Computed values

Calculations on Ti2AlC MAX phase [No. 194] with r²SCAN yield a vL of 8.78 km s⁻¹, a transverse sound velocity of 5.53 km s⁻¹ and a characteristic Debye temperature Θ of 754 K. Measurements on Ti2AlC (P63/mmc) find a longitudinal speed of sound of 8.53 km/s (by ultrasonic pulse echo, on a polycrystal), a transverse speed of sound of 5.423 km/s (polycrystal, resonant ultrasound spectroscopy) and a Debye temperature of 619 K (polycrystal, calorimetric, low-temperature heat capacity).
With vdW-DF2, we obtain for tetragonal TlGaTe2 [No. 140] a vL of 2.33 km s⁻¹, a transverse sound velocity of 1.26 km s⁻¹ and a characteristic Debye temperature Θ of 124 K. Experimentally, it has a Debye temperature of 155 K (TlSe type).